Within hybrid DFT (HSE06), double perovskite YBa2SbO6 (space group Fm-3m, No. 225) is found to have a calculated band gap of 5.73 eV.

The (40-1) surface of Mg2Ni7 (space group C2/m) was studied in DFT (PBEsol), where its WF equals 4.31 eV.

wurtzite cobaltous oxide was studied in the RPA on the spins' coupling (on r²SCAN+U's orbitals), where its RPA energy difference ΔE = E(AFM) − E(FM) equals -54 meV per magnetic atom and its J_RPA for the M–X–M superexchange path equals -6.8 meV.

Bi2PdNiSr (space group P2_1/m, No. 11) was studied in DFT (r2SCAN), where its calculated band gap equals 0.00 eV.

SnRhTa (space group F-43m, No. 216) was studied in DFT (r2SCAN), where its ρ equals 11.47 g/cm^3, its energy relative to competing phases equals -109 meV per atom and its cohesive energy equals 6.03 eV per atom.

MnMg4B10 (space group P6/mmm, No. 191) was studied in DFT (r2SCAN), where its shear modulus of elasticity equals 128 GPa and its E-modulus equals 304 GPa.

Within r²SCAN+rVV10, SnHgCu2Te2S2 (space group C2, No. 5) is found to have a calculated band gap of 0.00 eV.

MoP2O7 (space group C2, No. 5) was studied in r²SCAN+U, where its shear modulus of elasticity equals 50 GPa and its E-modulus equals 134 GPa.

Pt3Te2(10-10) (space group R32, No. 155) was studied in r²SCAN+rVV10, where its WF equals 4.88 eV.

SnPd2La2 (space group C2/c, No. 15) was studied in DFT (r2SCAN), where its formation energy from the elements equals -0.95 eV per atom.

Al5Mn24(110) (space group I-43m, No. 217) was studied in DFT (r2SCAN), where its WF equals 4.17 eV.

Experimentally, FeTa2O6 (P42/mnm) has a volume of 11.52 Å³/atom (diffraction). Within DFT (r2SCAN), trirutile ferrous tantalate is found to have a mean atomic volume of 11.5 Å3/atom.

cubic perovskite UKO3(110) was studied in DFT (r2SCAN), where its E_surf equals 1.00 J/m².

ScCu2 (space group I4/mmm) was studied in DFT (r2SCAN), where its ρ equals 6.42 g/cm^3, its energy relative to competing phases equals -6 meV per atom, its cohesive energy equals 4.18 eV per atom and its DOS at EF equals 0.36 per eV per atom.

CdCu4Pd15(100) (space group P4/mmm, No. 123) was studied in DFT (r2SCAN), where its E_surf equals 1.69 J/m².

Within DFT (r2SCAN), Zn2Au4Sc3 (space group I4/mmm, No. 139) is found to have an incompressibility of 116 GPa.